Task: estimate the DFT (PBE) result for CsBaSb4 (space group Pm) (-1% biaxial strain in the (100) plane).
Answer: computed energy band gap 0.00 eV

Q: What does DFT (PBEsol) give for MoTaN2 (space group Pnnm)?
A: The computed energy band gap is 0.00 eV.

Q: What does SevenNet-l3i5 (machine-learned potential) give for AlV$_3$O$_6$ (space group No. 6) (remark: doubtful: it relaxed to a cell whose proportions differ from the given one's by over 8%)?
A: The average volume per atom is 10.9 Å³ per atom.

Q: What does DFT (PBEsol) give for Mg4TeO7 (space group F-43m) (-2.4% biaxial strain in the (001) plane)?
A: The m$_e$* is 0.29 mₑ.

When C (Fd-3m) is measured, the band gap is 5.47 eV (diamond II).
Q: What does HSE06@PBE give for C (space group Fd-3m)?
A: The computed energy band gap is 5.22 eV.

Q: What does LDA+SOC give for WMoTe$_4$ (space group No. 187) ((0001) biaxial strain, ε = +0.5%)?
A: The m$_e$* is 0.46 mₑ.

In the lab, MgF2 (P42/mnm) shows a band gap of 12.4 eV (reflectance).
Q: What does GW (G0W0 from PBE) give for rutile MgF$_2$?
A: The computed energy band gap is 11.07 eV.

Q: What does DFT (PBE) give for Cr$_2$AlO$_4$ (space group No. 141)?
A: The formation energy per atom is -2.08 eV atom⁻¹.

Task: estimate the RPBE result for TiWAgCu (space group No. 99).
Answer: DOS within ~0.2 eV of E$_F$ 1.036 states/eV per atom and mean Fermi speed 2.668 10⁵ m/s

Task: estimate the GFN1-xTB (tight binding) result for Ga$_3$Al$_2$PAs$_4$ (space group No. 160).
Answer: bulk modulus 63 GPa

Q: What does PBE0@PBE give for GeSiN$_2$O (space group No. 9) ((001) biaxial strain, ε = +3%)?
A: The computed energy band gap is 5.40 eV.

Q: What does rev-vdW-DF2 give for AlB$_2$N$_3$ (space group No. 8) ((001) biaxial strain, ε = -2.4%)?
A: The hole effective mass m$_h$* harmonically averaged over directions is 1.127 mₑ, the E(ε) − E(0) is 18.79 meV atom⁻¹ and the avg. in-plane stress (+ = tension) is -13.17 GPa.

Q: What does DFT-LDA give for Ta$_3$W$_5$ (space group No. 47)?
A: The average volume per atom is 16.0 Å³ per atom.

Task: estimate the DFT (PBEsol) result for Nb4CN3 (space group Cmmm).
Answer: average volume per atom 10.6 Å³ per atom

Q: What does DFT (PBEsol) give for Hf3ZrO8 (space group P-4m2) (+3% biaxial strain in the (110) plane)?
A: The m$_e$* is 1.00 mₑ.

In experiments on Cu3Au (Pm-3m), the volume is 13.08 Å³/atom (diffraction).
Task: estimate the DFT-LDA result for L12 Cu$_3$Au.
Answer: average volume per atom 12.4 Å³ per atom

Q: What does SCAN give for Pb$_2$ZrTiO$_6$ (space group No. 107) (remark: doubtful: it includes the strain energy of another functional's geometry)?
A: The formation energy per atom is -2.68 eV atom⁻¹.

Q: What does DFT-LDA give for TaRe$_2$ (space group No. 139)?
A: The average volume per atom is 15.2 Å³ per atom.

Task: estimate the MACE-MPA-0 (machine-learned potential) result for RuCoNiGe$_6$ (space group No. 156).
Answer: polycrystalline shear modulus in the Voigt-Reuss-Hill approximation 30.90 GPa, E$_{VRH}$ 85.46 GPa, single-crystal elastic constant C11 155.3 GPa, single-crystal elastic constant C12 98.46 GPa, single-crystal elastic constant C13 103.8 GPa and single-crystal elastic constant C33 172.0 GPa

When Si0.5Ge0.5 (diamond-type random alloy, Fd-3m) is measured, the highest zone-centre phonon is 490 cm⁻¹ (film, 300 K, Raman scattering).
Q: What does PW91 give for SiGe (space group No. 51) ((100) biaxial strain, ε = -2.4%) (remark: without LO-TO splitting)?
A: The highest phonon wavenumber at q = 0 (without LO–TO splitting) is 477 cm⁻¹.

Task: estimate the rev-vdW-DF2 result for VPt2Se6 (space group P-3m1) (on the lattice of VSn2Se6).
Answer: DOS within ~0.2 eV of E$_F$ 0.358 states/eV per atom, near-E$_F$ spin polarization 79.45 % and largest local magnetic moment (spin contribution) 1.471 Bohr magnetons

Q: What does DFT (PBEsol) give for HfCo$_6$Ge$_6$ (space group No. 191)?
A: The DOS within ~0.4 eV of E$_F$ is 0.700 states/eV per atom.

Task: estimate the DFT (PBE) result for Cu$_5$AgSn$_2$ (space group No. 25).
Answer: Fermi-level density of states 0.256 states/eV per atom

Q: What does DFT (PBEsol) give for Zn3Ge3P4I4 (space group Imm2) (remark: doubtful: it includes the strain energy of another functional's geometry)?
A: The formation energy per atom is -0.03 eV atom⁻¹.